Simulation summary

With GGA-PBEsol, we obtain for SrTaNO2 (space group Pmc21) (+2% [010] uniaxial strain) a cell volume per atom of 13.3 Å3/atom.
Calculations on WGaI6 (space group F-43m) with r²SCAN yield a cell volume per atom of 42.7 Å3/atom.
Calculations on Al5As4Sb (space group I-4) with PET-OMAD-S (machine-learned potential) yield a cell volume per atom of 24.0 Å3/atom.
Calculations on coesite (silica) (-0.8% [001] uniaxial strain) with r²SCAN yield a cell volume per atom of 11.4 Å3/atom. In the lab, unstrained SiO2 (C2/c) shows a volume of 11.45 Å³/atom (diffraction).
Calculations on AlGa2N2P (space group P3m1) with r²SCAN-L yield a cell volume per atom of 13.7 Å3/atom.
With r²SCAN+D3(BJ), we obtain for carbon dioxide (CO2) (space group P42/mnm) (at 1.5 GPa) a cell volume per atom of 12.5 Å3/atom. In the lab, CO2 (Pa-3) at ambient pressure shows a volume of 14.82 Å³/atom (150 K, diffraction).
With GGA-PBEsol, we obtain for LaLuSc2Se6 (space group P3m1) a cell volume per atom of 24.6 Å3/atom.
Calculations on Zn3CdGa2N2O4 (space group P1) (-0.75% [100] uniaxial strain) with GGA-PBEsol yield a cell volume per atom of 12.3 Å3/atom.
With rev-vdW-DF2, we obtain for AlInS3 (space group R3m) a cell volume per atom of 21.6 Å3/atom.
Calculations on lead metavanadate (PbV2O6) (space group P-31m) with HSE yield a cell volume per atom of 12.7 Å3/atom.
Calculations on HfRuGe (space group P-62m) with r²SCAN yield a cell volume per atom of 16.2 Å3/atom.
Calculations on ZrSnSSe3 (space group Cm) ((100) biaxial strain, ε = -0.8%) with rev-vdW-DF2 yield a cell volume per atom of 25.6 Å3/atom.
With GGA-PBEsol, we obtain for Sc4CuSeS2 (space group P2/m) a cell volume per atom of 18.0 Å3/atom.
With PET-OMat-S (machine-learned potential), we obtain for AgBC4PN3 (space group R3m) a cell volume per atom of 20.9 Å3/atom.
With HSE, we obtain for Ta6V2Pd (space group Immm) (+1.5% uniaxial strain along [010]) a cell volume per atom of 16.7 Å3/atom.
With PET-OMat-S (machine-learned potential), we obtain for BaAlBr6 (space group Fm-3m) (at 6 GPa) a cell volume per atom of 37.9 Å3/atom.
With TM, we obtain for lanthanum ferrite (LaFeO3) (space group P4/mbm) (remark: doubtful) a cell volume per atom of 11.4 Å3/atom. Measurements on LaFeO3 (Pnma) find a volume of 12.11 Å³/atom (diffraction).
Calculations on BaIrGa2 (space group Cmmm) with SevenNet-0 (machine-learned potential) yield a cell volume per atom of 24.0 Å3/atom.
Calculations on Co3Ga (space group Pm-3m) with GGA-PBEsol yield a cell volume per atom of 11.0 Å3/atom.
Calculations on K3Mg2F7 (space group I4/mmm) with GGA-PBEsol yield a cell volume per atom of 13.9 Å3/atom.
With GGA-PBEsol, we obtain for Zr2NiGa (space group P4/mmm) a cell volume per atom of 16.9 Å3/atom.
Calculations on Sn7SiC4 (space group P3m1) with GGA-PBEsol yield a cell volume per atom of 20.7 Å3/atom.
Calculations on SnZn3S2Se2 (space group Cmm2) with MACE-MPA-0 (machine-learned potential) yield a cell volume per atom of 24.1 Å3/atom.
Calculations on Rh2CoSn (space group I4/mmm) with LDA yield a cell volume per atom of 13.9 Å3/atom.